Computed values

Sr2V3O9 (Cc) | r²SCAN | largest spin moment on one atom 1.000 μB
CuH12N2O6Si (P-1, No. 2) | PBEsol+D3 | largest spin moment on one atom 0.591 μB
EuHfO6SnSr (F-43m, No. 216) | PBE | largest spin moment on one atom 6.683 μB
rutile MoO2 (P42/mnm), +3.6% uniaxial strain along [001], other dimensions held | PBE | largest spin moment on one atom 1.167 μB | energy relative to the unstrained cell 20.24 meV/atom | uniaxial stress, positive in tension 15.55 GPa
CdI2-type Br2Co | r2SCAN+rVV10 | largest spin moment on one atom 2.582 μB [lab value: ordered moment = 2.8 μB (hexagonal, for Co, neutron diffraction)]
CuIrMn2 (C2/m, No. 12) | PBEsol | largest spin moment on one atom 2.610 μB
NiO (R-3m, No. 166), uniaxial strain ∥ [11-20]: +1.5% | PBE+U | largest spin moment on one atom 1.711 μB [lab value: unstrained NiO (R-3m): ordered moment = 1.94 μB (for Ni, 2 K, neutron powder diffraction)]
BaO9Sr3V2 (P63/mmc, No. 194) | PBE+U | largest spin moment on one atom 0.000 μB
La2CoHfO6 (P4/mmm) | RPBE (remark: doubtful) | largest spin moment on one atom 0.456 μB
TiV2NbO8 (C2/m) | HSE06 | largest spin moment on one atom 1.461 μB
AgCo2LiO4 (P63/mmc, No. 194) | PBE+U | largest spin moment on one atom 0.000 μB
CsF6RbV (Cmcm, No. 63) | r²SCAN | largest spin moment on one atom 0.960 μB
ilmenite-type MnO3Ti, (0001)-plane biaxial strain: -4.5% | PBE+U | largest spin moment on one atom 4.551 μB [lab value: unstrained MnO3Ti (R-3): ordered moment = 4.6 μB (for Mn, neutron diffraction)]
Hf2NbO8Ti (P1, No. 1) | r²SCAN | largest spin moment on one atom 0.586 μB
BiNiSc (F-43m, No. 216), same cell size and shape as ScNiSb | r²SCAN | largest spin moment on one atom 0.000 μB
CrI2 (P21, No. 4) | HSE06 | largest spin moment on one atom 3.798 μB [lab value: CrI2 (Cmc21): ordered moment = 2.95 μB (for Cr, 8 K, time-of-flight neutron powder diffraction)]